HSE06@PBE run on hexagonal BN, at p = 2 GPa finished: computed smallest valence-to-conduction band gap at the same k-point = 4.573 eV [observed: BN (hexagonal (layered), P63/mmc): smallest direct gap = 6.42 eV (film, 300 K, photocurrent excitation spectroscopy)]
HSE06@PBE run on SrAgSF [No. 129], -1.2% strain applied along the [001] axis finished: computed smallest valence-to-conduction band gap at the same k-point = 2.396 eV
HSE06@PBE run on InGa4AlN6 [No. 8] finished: computed smallest valence-to-conduction band gap at the same k-point = 2.691 eV
PBE0@PBE run on Al2InGaTeSe3, two-dimensional crystal, biaxial strain ε∥ = +2% finished: computed smallest valence-to-conduction band gap at the same k-point = 3.340 eV
r²SCAN run on CaCdPI [No. 25], at p = 1 GPa finished: computed smallest valence-to-conduction band gap at the same k-point = 2.037 eV
WC run on pyrochlore Cd2Ta2O7 finished: computed smallest valence-to-conduction band gap at the same k-point = 2.373 eV
r²SCAN+D3(BJ) run on W4S3Se4Te [No. 156], at p = 1 GPa finished: computed smallest valence-to-conduction band gap at the same k-point = 0.846 eV
LDA (VWN) run on CdCl2 [No. 60] finished: computed smallest valence-to-conduction band gap at the same k-point = 2.178 eV [observed: CdCl2 (R-3m): band gap = 6.4 eV (single crystal, near-normal-incidence reflectance)]
PBE run on Hf2TiO6 [No. 164], at p = 15 GPa finished: computed smallest valence-to-conduction band gap at the same k-point = 2.222 eV
HSE06@PBE run on Al2Ga2PAs3 [No. 6] finished: computed smallest valence-to-conduction band gap at the same k-point = 2.067 eV
HSE06@PBE run on GaAl3P2As2 [No. 6], under uniaxial strain of +2.4% in the [001] direction, other dimensions fixed finished: computed smallest valence-to-conduction band gap at the same k-point = 1.914 eV
HSE06 run on Be3CdO4 [No. 121] finished: computed smallest valence-to-conduction band gap at the same k-point = 4.823 eV
r²SCANh run on Hg2STe [No. 156], (0001)-plane biaxial strain: -2% (remark: doubtful: the k-mesh, or the interpolation on it, may be too coarse) finished: computed smallest valence-to-conduction band gap at the same k-point = 0.253 eV
HSE06 run on HfTiCl8 [P2], +3% uniaxial strain along [001], other dimensions held finished: computed smallest valence-to-conduction band gap at the same k-point = 3.733 eV
PBE run on WMoO6 [No. 25], +1.5% biaxial (010) strain at constant perpendicular cell length finished: computed smallest valence-to-conduction band gap at the same k-point = 0.776 eV
HSE06+SOC run on CdF2 [No. 225], with the lattice vectors of HgF2 finished: computed smallest valence-to-conduction band gap at the same k-point = 5.303 eV [observed: unstrained CdF2 (Fm-3m): smallest direct gap = 8.7 eV]